First-principles data

Si4 Ti2 V1 Zr1 in Pmmm, +4.5% shear strain between [100] and [010] by DFT-PBEsol -> ⟨d_NN⟩ 2.570 angstrom, shortest bond length from Ti to its first coordination sphere 2.525 angstrom, longest Ti bond length in the first coordination shell 2.942 angstrom
r-BN by GW (G0W0@PBE) -> calculated smallest direct gap 6.369 eV; vs experiment: BN (hexagonal layered, P63/mmc): smallest direct gap 6.36 eV (film, 300 K, photocurrent excitation spectroscopy)
β-Ge3N4 in P63/m by hybrid DFT (HSE06) -> calculated smallest direct gap 3.460 eV
Ag1 Al2 Ni1 in R3̄m by EAM (force field) (remark: doubtful: it relaxed to a cell whose proportions differ from the given one's by over 8%) -> compression modulus 104 GPa
BaSrHf2O6 in R3m by DFT-PBE -> hole effective mass m_h* harmonically averaged over directions 1.175 m_e
As3 Ga4 N1 in Cmmm by DFT-PBE -> lattice parameter a 7.342 angstrom, unit-cell parameter b 10.45 angstrom, unit-cell edge length c 3.629 angstrom, density 6.177 g/cm3, ⟨d_NN⟩ 2.402 angstrom, shortest bond length from Ga to its first coordination sphere 2.112 angstrom
Ge1 Si3 W2 in Cmmm, -3% uniaxial strain along [100] by DFT-PBEsol -> atomic volume 13.5 A^3/atom
Al1 In1 N3 Y1 in P2₁ by DFT-PBE -> hole effective mass m_h* harmonically averaged over directions 1.880 m_e
Hf1 O6 Ti1 Zr1 in P3m1 by DFT (r2SCAN) -> electron effective mass 2.14 m_e
Ag1 Cu4 Ni1 Sn2 in R3m by PET-OMat-S (machine-learned potential) -> C11 153.9 GPa, C12 102.8 GPa, C13 78.43 GPa, C33 161.8 GPa, C44 10.02 GPa
Fe1 Ni1 Pt2 in Cmmm, +2% biaxial strain in the (001) plane by DFT-PBEsol -> density of electronic states g(E) within roughly 0.4 eV on either side of the Fermi level 1.206 states/eV per atom, highest spin magnetic moment among all atomic sites 2.977 Bohr magnetons, ⟨σ_∥⟩ (tension positive) 8.196 GPa
ZnMn2O4 in I41/amd, -1.2% uniaxial strain along [001] by DFT-PBE (remark: not the ground state) -> calculated VBM–CBM gap 0.25 eV; vs experiment: ZnMn2O4 (spinel, I41/amd): band gap 1.7 eV (p-type)
C1 Mo2 N3 Ta2 in P3m1 by DFT-PBE -> E_form -0.63 eV per atom
Cu2OSe in P-4m2, +1.6% biaxial strain in the (001) plane by PET-OMat-S (machine-learned potential) -> E_strain 2.598 meV per atom, ⟨σ_∥⟩ (tension positive) 1.718 GPa
monoclinic WP₂, -2% biaxial strain in the (100) plane by DFT-PBEsol -> density of electronic states g(E) within roughly 0.2 eV on either side of the Fermi level 0.296 states/eV per atom, E_strain 15.41 meV per atom, ⟨σ_∥⟩ (tension positive) -8.598 GPa
Cu3 Ir1 Ti4 in P4/mmm by RPBE -> E_form -0.26 eV per atom
Hf1 Si4 Ti2 Zr1 in Pmmm by PET-MAD-S 1.6 (machine-learned potential) (remark: without LO-TO splitting) -> ω_max(Γ) 363 1/cm
In2 Sb2 Se1 Te5 in R3m by r2SCAN+D3(BJ) (remark: doubtful: the gap is so narrow that the bands may be crossed or inverted) -> calculated smallest direct gap 0.316 eV
ε-FeSi in P2₁3, -1% biaxial strain in the (111) plane by r2SCAN+rVV10 -> E_strain 3.849 meV per atom, ⟨σ_∥⟩ (tension positive) -5.769 GPa
Al2 Ga1 In1 N4 in P3m1 by PW91 -> calculated VBM–CBM gap 1.09 eV
Ge1 Si1 in P3m1, +1.5% shear strain between [1-100] and [0001] by GFN1-xTB (tight binding) -> hole effective mass m_h* harmonically averaged over directions 0.181 m_e, E_strain 0.537 meV per atom, shear stress τ 0.484 GPa
Se1 Te3 W2 in P3m1, -0.8% biaxial strain in the (0001) plane by PBE+D3(BJ) -> atomic volume 22.8 A^3/atom
In3 N4 Sc1 in Cm, +0.8% biaxial strain in the (001) plane by DFT-PBEsol -> longest Sc bond length in the first coordination shell 2.108 angstrom, out-of-plane strain normal to (001) -0.819 %
Ga3 In2 Sb5 in Imm2, -3.6% uniaxial strain along [100] by DFT-PBEsol -> atomic volume 30.3 A^3/atom
Ge1 Ni2 Si1 in P2₁/m by DFT (r2SCAN) (remark: doubtful: it includes the strain energy of another functional's geometry) -> E_form -0.36 eV per atom
Al1 Ga2 P1 Sb2 in P3m1 by DFT-PBEsol -> calculated VBM–CBM gap 0.00 eV
Ba1 O6 Pb1 Ti2 in Pmm2, +1.5% biaxial strain in the (001) plane by DFT-PBEsol (remark: doubtful) -> electron effective mass 0.68 m_e
Ni1 Si4 Ti3 in Pm by DFT-PBEsol -> atomic volume 13.7 A^3/atom
Si5 W3 Zr1 in Cm by DFT-PBEsol -> atomic volume 14.8 A^3/atom
Fe2 Mn1 Ni2 Pd1 in Cm, +2.4% biaxial strain in the (001) plane, other dimensions held by SevenNet-l3i5 (machine-learned potential) -> E_strain 15.26 meV per atom, ⟨σ_∥⟩ (tension positive) 7.901 GPa
Ag, at 6 GPa by DFT-PBE -> density of electronic states g(E) within roughly 0.2 eV on either side of the Fermi level 0.264 states/eV per atom, mean magnitude of the group velocity on the Fermi surface 14.21 10⁵ m/s
oldhamite (CaS), +2.25% shear strain between [110] and [001] by DFT-PBE -> E_strain 1.234 meV per atom, shear stress τ 0.751 GPa